## monoclinic KTcO₃ (P2₁/m), (001) surface, 6.5 Å thick layer
DFT (r2SCAN) results
calculated minimum direct band gap: 1.337 eV

## InGa5Se2S4 (Cm), sheet, 1 layer
HSE12 results
calculated minimum direct band gap: 3.450 eV

## alpha-vanadium pentoxide, (100) surface, 5.3 Å thick layer
HISS results
calculated minimum direct band gap: 4.744 eV
observed: bulk V2O5 (Pmmn): smallest direct gap 2.3 eV (powder, diffuse reflectance)

## monoclinic PtS₂Cl₂ (C2/m), 2D sheet, 2-layer slab
HSE06+D3 results
calculated minimum direct band gap: 1.392 eV

## monoclinic In₂GaAlSe₆ (C2/c), (001) surface, 7.9 Å thick layer
HISS results
calculated minimum direct band gap: 2.677 eV

## monoclinic SrZn₂F₆ (C2/m), (010) surface, 8.0 Å thick layer
HISS results
calculated minimum direct band gap: 7.900 eV

## orthorhombic In₂BiTe (Cmcm), (001) surface, 12.4 Å thick layer
hybrid DFT (HSE06) results
calculated minimum direct band gap: 0.350 eV

## monoclinic CaYAgS₃ (P2₁/m), (001) surface, 8.8 Å thick layer
hybrid DFT (HSE06) results
calculated minimum direct band gap: 2.278 eV

## BaHAt (P4/nmm), (100) surface, 7.1 Å film
hybrid DFT (HSE06) results
calculated minimum direct band gap: 3.729 eV

## orthorhombic RbBaBr₃ (Pmmn), (100) surface, 7.3 Å thick layer
hybrid DFT (HSE06) results
calculated minimum direct band gap: 4.866 eV

## cubic Ba₂OsH₆ (Fm3̄m), (111) surface, 13.8 Å thick layer
vdW-DF2 results
remark: doubtful: the pseudopotential, basis or grid may have caused an error
calculated minimum direct band gap: 1.984 eV

## rhombohedral RbLi₂BiCl₆ (R3̄)
HISS results
calculated minimum direct band gap: 5.175 eV
reciprocal of the direction-averaged inverse hole effective mass: 4.303 m₀

## orthorhombic In₄GaP₄As (Imm2), (100) surface, 4.1 Å thick layer
hybrid DFT (HSE06) results
calculated minimum direct band gap: 1.960 eV

## orthorhombic Ca₂CdAs₂ (Cmc2₁), (010) surface, 16.2 Å thick layer
HSEsol results
calculated minimum direct band gap: 1.199 eV
observed: bulk Ca2CdAs2 (Cmc21): band gap 1.0 eV (UV/vis absorption)

## hexagonal zinc telluride (P6₃mc), (101̄0) surface, 11.1 Å thick layer
HSE06@PBE results
calculated minimum direct band gap: 2.125 eV
observed: bulk ZnTe (cubic, F-43m): band gap 2.25 eV (300 K)

## Ba2Ti3Se8 (C2/m), (110) surface, 19.8 Å film
sX-LDA results
calculated minimum direct band gap: 1.400 eV

## RbBS₂, film with its surfaces parallel to the (112̄0) planes, around 8 angstroms thick, outermost rubidium swapped out for sodium
hybrid DFT (HSE06) results
calculated minimum direct band gap: 3.919 eV

## orthorhombic ordered InP₀.₅As₀.₅ (Pmn2₁), (100) surface, 10.6 Å thick layer
HISS results
calculated minimum direct band gap: 1.786 eV

## RbAuS2 (Cmcm), (100) surface, 8.5 Å film
hybrid DFT (HSE06) results
calculated minimum direct band gap: 1.874 eV

## Sc2S2BrI (Pmm2), sheet, 1 layer
TASK results
calculated minimum direct band gap: 2.732 eV

## trigonal MgPb₂S₂Se (P3m1), (112̄0) surface, 6.1 Å thick layer
HSE03 results
calculated minimum direct band gap: 1.325 eV

## monoclinic Sn₂Pt₂SSe₇ (Cm), 2D sheet, 2-layer slab
HSE03 results
calculated minimum direct band gap: 1.565 eV
reciprocal of the direction-averaged inverse hole effective mass: 0.451 m₀

## ilmenite-type ZnGeO3 (R-3), (10-11) surface, 8.2 Å film
DFT (PBEsol) results
calculated minimum direct band gap: 1.751 eV

## monoclinic Hf₂ZrS₄Se₂ (Cm), 2D sheet, thickness 1 layer
HSE06+D3 results
calculated minimum direct band gap: 1.723 eV
reciprocal of the direction-averaged inverse hole effective mass: 0.235 m₀